Ag₂Al₃ (Immm); r2SCAN; cell volume per atom: 16.4 A^3/atom
SSe₂Ta₂ (P2₁/m); r2SCAN; mass per unit volume: 9.38 g cm⁻³; energy above the convex hull of competing phases: 19 meV/atom; E_coh: 5.75 eV atom⁻¹; Fermi-level density of states: 0.34 per eV per atom
MgCd2Te3 (Cc); G0W0@r2SCAN (with r2SCAN's spin-orbit coupling added); lowest direct bandgap relative to the fundamental bandgap (one-shot GW with spin-orbit interaction): 0.00 eV
Th6Mn23-type Zr6Fe23 (Fm-3m); r2SCAN; mass per unit volume: 7.50 g cm⁻³; energy above the convex hull of competing phases: 5 meV/atom; E_coh: 5.01 eV atom⁻¹; Fermi-level density of states: 0.58 per eV per atom
ordered Mg₀.₅Hg₀.₅B₂C₈N₈ (P3̄m1); HSE06+D3; cell volume per atom: 16.0 A^3/atom
AgC₃Ti₄ (P6₃/mmc), dilute Zr impurity; r2SCAN; solution energy of Zr: -0.09 eV; solution energy of Zr at the solubility limit: 0.20 eV; V(cell with one Zr solute) − V(pristine cell): 3.0 Å3
sphalerite zinc(II) selenide, pH: 7; a Pourbaix diagram (r2SCAN, with tabulated energies of ions and oxides); Pourbaix decomposition energy at pH 7 and 1.23 V: 2.57 eV atom⁻¹; dissolved plus gaseous atom fraction on an O- and H-free basis (pH = 7, E = 1.23 V): 100 %; volume ratio of oxygen-containing solid products to the parent phase at pH 7 and 1.23 V: 0.0
Co₂Ga₄Mn (Immm); r2SCAN; modulus of rigidity (G): 64 GPa; Young's modulus: 164 GPa
C₃Sb₄Sc₁₀ (I4/mmm); r2SCAN; mass per unit volume: 4.89 g cm⁻³; energy above the convex hull of competing phases: 0 meV/atom; E_coh: 5.25 eV atom⁻¹; Fermi-level density of states: 0.71 per eV per atom
SmHf2Rh3 (P4/mmm); r2SCAN (remark: 4f moments left out); magnetic moment per atom: 0.00 μ_B/atom
SmTl₃ (Pm3̄m); r2SCAN (remark: 4f levels left out); calculated band gap: 0.00 eV
ordered Hf₀.₅Zr₀.₅AuGa (P6̄m2), (101̄3) surface plane; r2SCAN; E_surf: 1.76 J m⁻²
Cr₇MoO₃₂Sr₈ (P1); r2SCAN; ΔH_f: -2.57 eV atom⁻¹
AgCdGaTe₃ (I4̄2d); HSE06; calculated band gap: 1.15 eV
Cu2CoO4 (Fd-3m), (100) surface; r2SCAN+U+rVV10; E_surf: 1.29 J m⁻²
Al₁₄CCo₂₈Si₂₈ (P3), nonmagnetic calculation; r2SCAN; ΔH_f: -0.40 eV atom⁻¹